DFT results

r2SCAN meta-GGA predicts that Gd-doped rocksalt Al₀.₈₃Sc₀.₁₇N with 12.5% of the cation sites substituted (zero external stress, random alloy modelled by one Al₃₄Sc₈Gd₆N₄₈ SQS) (remark: not checked against measurements) has a lattice parameter a of 4.307 Å.
DFT (PBEsol) gives V,N-codoped polar orthorhombic HfO₂ (Pca2₁) with V on 6.25% of cation sites and N on 3.12% of anion sites (zero external stress, random alloy modelled by one Hf₃₀V₂O₆₂N₂ SQS) (remark: not checked against measurements) a lattice parameter a of 5.237 Å, a lattice parameter b of 5.000 Å and a lattice constant c of 5.032 Å.
r2SCAN meta-GGA gives Mg-doped zincblende Al₀.₇₅Sc₀.₂₅N (12.5% cation substitution) with charge-compensating vacancies on 4.17% of the N sites (zero external stress, random alloy modelled by one Al₃₀Sc₁₂Mg₆N₄₆ SQS) (remark: not checked against measurements) a lattice parameter a of 4.552 Å.
r²SCAN+rVV10 predicts that TiO₂ (structure type: anatase) ((001) film clamped to the lattice of CaRuO3, space group I41/amd, the ideal anatase cell's axes a ≤ b) (remark: not checked against measurements) has a lattice parameter a of 3.816 Å, a b of 3.816 Å, a lattice parameter c of 9.382 Å and a cell volume per formula unit of 34.16 Å^3.
r²SCAN+rVV10 predicts that wurtzite-type GaN with yttrium substituted on 4.17% of the cation sites (zero external stress, random alloy modelled by one Ga₄₆Y₂N₄₈ SQS) (remark: not checked against measurements) has a lattice parameter a of 3.202 Å and a lattice constant c of 5.199 Å.
r²SCAN+rVV10 gives HfO₂ (polar orthorhombic Pca2₁) doped with Bi on 6.25% of the cation sublattice and charge-balanced by vacancies on 1.56% of O sites (zero external stress, random alloy modelled by one Hf₃₀Bi₂O₆₃ SQS) (remark: not checked against measurements) a lattice parameter a of 5.265 Å, a lattice parameter b of 5.034 Å and a lattice constant c of 5.077 Å.
r2SCAN meta-GGA gives rock salt AlN with Ca on 8.33% of the cation sites and Zr on 8.33% of the cation sites (stress-free, one quasi-random Al40Ca4Zr4N48 cell) (remark: not checked against measurements) a lattice parameter a of 4.187 Å.
DFT (PBEsol) gives Ga₂PtLi (space group Fm-3m, #225) a lattice parameter a of 6.0861 Å. Measurements on Ga2PtLi (Fm-3m) find a = 6.055 Å (diffraction).
r²SCAN+rVV10 gives SrTiO₃ (perovskite, 4 f.u. cell, 1 Zr in place of Ti) (epitaxial (110) film, +2% in-plane biaxial strain, P1 symmetry, axes a_pc ≤ b_pc) (remark: not checked against measurements; for one orientation of the dopants) a lattice parameter a of 3.963 Å, a b of 3.966 Å, a lattice parameter c of 4.032 Å, a cell volume per formula unit of 63.33 Å^3, a mean bridging-anion bond angle between neighbouring octahedra of 167.2 degrees and a largest deviation of α, β or γ from 90° of 2.0 degrees.
DFT (PBEsol) gives Al₀.₆₇Sc₀.₃₃N with 16.7% cation-site Ga doping in the layered-hexagonal (h-BN-type) phase, layers held planar (Al₂₄Sc₁₆Ga₈N₄₈ SQS supercell, one configuration, coherent with wurtzite (0001) at 0% biaxial strain) (remark: not checked against measurements) a lattice parameter a of 3.273 Å and a lattice constant c of 4.553 Å.
DFT (PBEsol) predicts that zinc blende AlN with Zn on 8.33% of the cation sites and Si on 8.33% of the cation sites (stress-free, one quasi-random Al40Zn4Si4N48 cell) (remark: not checked against measurements) has a lattice parameter a of 4.373 Å.
DFT-LDA predicts that sphalerite-structure GaN:(Ca,Ti) with 25 at.% Ca and 25 at.% Ti relative to all cations (zero external stress, random alloy modelled by one Ga₂₄Ca₁₂Ti₁₂N₄₈ SQS) (remark: not checked against measurements) has a lattice parameter a of 4.649 Å.
DFT (PBEsol) predicts that Sc-doped rocksalt GaN with 8.33% of the cation sites substituted (zero external stress, random alloy modelled by one Ga₄₄Sc₄N₄₈ SQS) has a lattice parameter a of 4.245 Å.
r²SCAN+rVV10 predicts that a (111) superlattice of perovskite SrTiO3 and SrZrO3 (1 and 1 cation planes in turn, stress-free, space group P21/c, pseudocubic axes a ≤ b ≤ c) (remark: not checked against measurements) has a lattice parameter a of 3.993 Å, a b of 4.005 Å, a lattice parameter c of 4.005 Å, a cell volume per formula unit of 64.04 Å^3, a mean bridging-anion bond angle between neighbouring octahedra of 163.0 degrees and a largest deviation of α, β or γ from 90° of 0.2 degrees.
DFT-LDA gives Zn/O co-substituted B1-GaN (Zn on 4.17% of cation sites, O on 4.17% of anion sites) (zero external stress, random alloy modelled by one Ga₄₆Zn₂N₄₆O₂ SQS) (remark: not checked against measurements) a lattice parameter a of 4.186 Å.
DFT-LDA predicts that wurtzite-type ZnO with calcium substituted on 25% of the cation sites ((0001) film, in-plane biaxial strain +1%, a single quasi-random Zn₃₆Ca₁₂O₄₈ configuration) (remark: not checked against measurements) has a lattice parameter a of 3.357 Å and a lattice constant c of 5.084 Å.